Simulation summary

According to PET-MAD-S 1.6 (machine-learned potential), BC8 germanium has a volume of 21 Å³ per atom. When Ge (Fd-3m) is measured, the volume is 22.63 Å³/atom (diffraction).

At the DFT-PBE level, orthorhombic Ba<sub>2</sub>SrTi<sub>3</sub>O<sub>9</sub> [Pmm2, orthorhombic] (+1% axial strain in the [010] direction) shows a volume of 13 Å³ per atom.

At the MACE-MPA-0 (machine-learned potential) level, trigonal CdZn<sub>3</sub>O<sub>4</sub> [P3m1, trigonal] shows a volume of 13 Å³ per atom.

According to DFT (LDA), tetragonal Pb<sub>2</sub>TiSnO<sub>6</sub> [P4mm, tetragonal] (-1% axial strain in the [110] direction) (remark: doubtful: it relaxed to a cell whose proportions differ from the given one's by over 8%) has a volume of 13 Å³ per atom.

According to PET-OMAD-S (machine-learned potential), rhombohedral GeSi<sub>3</sub>C<sub>4</sub> [R3m, rhombohedral] (at 15 GPa) has a volume of 10 Å³ per atom.

At the PET-OMat-S (machine-learned potential) level, trigonal MgZnPI [P3m1, trigonal] (+0.8% isotropic strain within the (0001) plane) shows a volume of 30 Å³ per atom.

At the DFT (LDA) level, monoclinic Pb<sub>2</sub>Se<sub>2</sub>VO<sub>8</sub>Cl [P2<sub>1</sub>, monoclinic] (at 2 GPa) shows a volume of 14 Å³ per atom. As measured, Pb2Se2VO8Cl (P21) at ambient pressure has a volume of 15.75 Å³/atom (293 K, diffraction).

According to DFT-r2SCAN, orthorhombic HfZrSn<sub>2</sub>O<sub>8</sub> [Pmmm, orthorhombic] has a volume of 12 Å³ per atom.

According to PET-OMat-S+D3(BJ) (machine-learned potential), rhombohedral Cd<sub>4</sub>S<sub>3</sub>Se [R3m, rhombohedral] (+1% isotropic strain within the (0001) plane) has a volume of 26 Å³ per atom.

According to DFT-PBEsol, hexagonal LuLaRu<sub>6</sub>Si<sub>4</sub> [P6/mmm, hexagonal] (-2% isotropic strain within the (0001) plane) has a volume of 16 Å³ per atom.

At the TPSS level, vacancy-ordered double perovskite cesium hexachlorostannate shows a volume of 35 Å³ per atom. When it is measured, the volume is 30.97 Å³/atom (diffraction).

At the SevenNet-0 (machine-learned potential) level, trigonal Ce<sub>2</sub>YLuO<sub>6</sub> [P3m1, trigonal] shows a volume of 14 Å³ per atom.